compound, symmetry, case, theory, calculated minimum vertical band gap [eV], observed
GaBAs2, "P-4m2, #115", -, HSE06@PBE, 1.317, -
HfSiC2, P3m1, -, HSEsol, 1.899, -
w-boron nitride, "P63mc, #186", +0.8% (11-20) biaxial strain, HSE06@PBE, 9.902, "BN (hexagonal (h-BN), P63/mmc): smallest direct gap = 6.4 eV (film, 300 K, photocurrent spectroscopy)"
hexagonal diamond Si, P63/mmc, -0.75% biaxial strain in the (0001) plane, HSE06@PBE, 1.831, "unstrained Si (diamond, Fd-3m): smallest direct gap = 3.4 eV (approximate)"
geikielite (MgTiO3), R-3, -2% biaxial strain in the (0001) plane, GGA-PBEsol, 3.590, "unstrained MgTiO3 (geikielite, R-3): band gap = 3.7 eV"
dilithium oxide (Li2O), "Fm-3m, #225", +1% (111) biaxial strain, r2SCAN meta-GGA, 6.239, -
InGa5N6, "Cm, #8", -1.5% (001) biaxial strain, HSE06@PBE, 2.535, -
titanium(IV) oxide (TiO2), "P42/nmc, #137", -, GW (G₀W₀@PBE), 3.866, "TiO2 (anatase, I41/amd): smallest direct gap = 3.5 eV"